{"formula": "monoclinic InGaO3", "sg": "C2/m", "case": "(100) surface, 19.1 Å film", "xc": "LDA", "calculated smallest direct gap [eV]": 1.656, "lab value": "bulk InGaO3 (β-Ga2O3 type, C2/m): band gap = 3.3 eV (approximate)"}
{"formula": "hexagonal MoSiC2", "sg": "P6_3mc", "case": "(11-20) surface plane, 6.1 Å thick", "xc": "LDA", "mean distance to the nearest neighbour [Å]": 1.855, "distance between the film's outermost nuclei [Å]": 4.887, "shortest distance between two atoms [Å]": 1.778}
{"formula": "germanium", "case": "(001) surface plane, slab thickness 10.0 Å, H-passivated", "xc": "PBE+D3(BJ)", "ionization energy [eV]": 4.70}
{"formula": "monoclinic tungsten molybdenum silicide WMoSi4", "sg": "C2/m", "xc": "SevenNet-0 (machine-learned potential)", "remark": "without LO-TO splitting", "highest zone-center phonon [cm⁻¹]": 343}
{"formula": "cubic zinc fluorozirconate", "xc": "r²SCAN", "lattice constant a [Å]": 8.054}
{"formula": "trigonal HfTiSSe3", "sg": "P3m1", "xc": "PBE+D3(BJ)", "lattice constant a [Å]": 3.577, "lattice constant c [Å]": 11.75}
{"formula": "monoclinic Tl6Al2Ga4S3Se9", "sg": "Cm", "xc": "r2SCAN+D3(BJ)", "energy of mixing from Tl2Ga2SSe3 and Tl2Al2SSe3 in the P3m1 structure [meV/atom]": -4.212}
{"formula": "Hf2ZrTiN4Br4", "sg": "Fmm2", "xc": "r2SCAN+rVV10", "calculated band gap [eV]": 1.75}
{"formula": "rhombohedral GeSb2SeTe3", "sg": "R3m", "case": "two-dimensional structure, 1 monolayer", "xc": "LDA", "remark": "doubtful", "electron affinity [eV]": 5.18}
{"formula": "orthorhombic cadmium germanium diarsenide", "sg": "Amm2", "xc": "GGA-PBE", "lattice constant a [Å]": 8.482, "lattice constant b [Å]": 8.387, "lattice constant c [Å]": 12.08}
{"formula": "tetragonal strontium copper germanide SrCu2Ge2", "sg": "I4/mmm", "case": "(100) surface plane, 8.4 Å thick", "xc": "GGA-PBE", "remark": "doubtful: it includes the strain energy of another functional's geometry", "surface energy [J/m²]": 0.93}
{"formula": "tetragonal Fe-Rh-Co compound Fe2RhCo", "sg": "P4/mmm", "xc": "GGA-PBEsol", "calculated band gap [eV]": 0.00}
{"formula": "hexagonal boron nitride", "sg": "P-6m2", "case": "two-dimensional structure, 5L", "xc": "PBE0@PBE", "electron affinity [eV]": 0.57, "lab value": "BN (cubic, F-43m): electron affinity = -0.3 eV"}
{"formula": "alpha-La3Al11", "case": "point defect Hf_La (site 1 of 2), dopant: Hf, 11.1%", "xc": "r²SCAN", "density of states within about 0.4 eV of the Fermi level [states/eV per atom]": 0.372}
{"formula": "zinc-blende InP", "sg": "F-43m", "xc": "GGA-PBE", "shear modulus (Hill average) [GPa]": 31.26, "Young's modulus (Hill average) [GPa]": 79.91, "elastic constant C11 [GPa]": 87.56, "elastic constant C12 [GPa]": 46.26, "elastic constant C44 [GPa]": 41.28, "Poisson's ratio (Hill average)": 0.278, "lab value": "shear modulus = 36.5 GPa (zincblende, isotropic polycrystal average), Young's modulus = 86 GPa, C11 = 101.1 GPa, C12 = 57.3 GPa (zinc blende, 300 K), C44 = 44.2 GPa (zinc-blende, single crystal, 298 K, average of three measurements, ultrasound velocity), Poisson's ratio = 0.36"}
{"formula": "tetragonal SrPbZrTiO6", "sg": "I-4", "case": "(100) surface plane, 11.4 Å thick", "xc": "r²SCAN", "surface energy [J/m²]": 1.14}
{"formula": "Li7Sn2", "sg": "Cmmm", "case": "neutral Li-on-Sn antisite (next to 13 Li and 1 Sn), 36-atom cell, Sn-rich", "xc": "LDA", "formation energy [eV]": 2.22}
{"formula": "hexagonal gallium monoselenide", "sg": "P-6m2", "case": "point defect Cd_Ga (site 1 of 2), 1-in-16 replacement", "xc": "LDA", "remark": "doubtful", "net spin moment of the cell [μB]": 0.000, "largest spin moment on one atom [μB]": 0.000}
{"formula": "L12 PdPt3", "case": "(111) surface plane, 9.1 Å thick", "xc": "GGA-PBE", "mean distance to the nearest neighbour [Å]": 2.780, "distance between the film's outermost nuclei [Å]": 7.018, "shortest distance between two atoms [Å]": 2.772}
{"formula": "β-antimony dioxide", "sg": "C2/c", "xc": "r²SCAN", "remark": "doubtful: it includes the strain energy of another functional's geometry", "formation energy [eV per atom]": -1.57, "lab value": "Sb2O4 (phase not stated): formation enthalpy = -895 kJ/mol (298 K)"}
{"formula": "tetragonal Na3AsSe4", "sg": "P-42_1c", "xc": "PET-MAD-S 1.6+D3(BJ) (machine-learned potential)", "remark": "without LO-TO splitting", "highest zone-center phonon [cm⁻¹]": 301}
{"formula": "rhombohedral bismuth selenide Bi3Se4", "sg": "R-3m", "case": "point defect Bi_Se^0 (3-fold site), 28-atom simulation cell", "xc": "r2SCAN+D3(BJ)", "density of states within about 0.4 eV of the Fermi level [states/eV per atom]": 0.269}
{"formula": "monoclinic Al2B3N5", "sg": "Cm", "xc": "SCAN", "calculated widest gap near the Fermi level [eV]": 3.538, "calculated gap between filled and empty levels [eV]": 3.538}
{"formula": "rhombohedral In2Ga2P3As", "sg": "R3m", "case": "point defect Pb_In (next to 4 P), 1-in-8 replacement", "xc": "GGA-PBEsol", "remark": "doubtful", "substitution energy [eV]": 1.50}
{"formula": "dicesium tin hexaiodide double perovskite", "case": "(111) surface plane, 7.0 Å thick", "xc": "AM05", "electron affinity [eV]": 4.85}
{"formula": "monoclinic BiSbTe3", "sg": "C2/m", "case": "two-dimensional structure, 2L", "xc": "PBE+D3", "calculated band gap [eV]": 0.49}
{"formula": "In6Te3Se2S", "sg": "Cm", "case": "sheet, 1 layer", "xc": "PET-OMat-S+D3(BJ) (machine-learned potential)", "cleavage energy [J/m²]": 0.30}
{"formula": "tetragonal aurous iodide", "sg": "P4_2/ncm", "case": "two-dimensional structure, 3L", "xc": "HSEsol", "electron affinity [eV]": 3.27}
{"formula": "trigonal Mg4AsBr3Cl2", "sg": "P31m", "case": "point defect Se_Br, 1-in-9 replacement", "xc": "GGA-PBEsol", "net spin moment of the cell [μB]": 0.998, "largest spin moment on one atom [μB]": 0.241}
{"formula": "MnP-type nickel monosilicide", "sg": "Pnma", "case": "(100) surface plane, 10.2 Å thick", "xc": "GGA-PBEsol", "surface energy [J/m²]": 2.43}
{"formula": "TiNiSi4", "sg": "R-3m", "case": "(11-20) surface, 9.1 Å film", "xc": "LDA", "work function [eV]": 4.78}
{"formula": "wurtzite lithium chloride", "case": "(10-10) surface plane, 6.8 Å thick", "xc": "r²SCAN", "ionization energy [eV]": 7.92}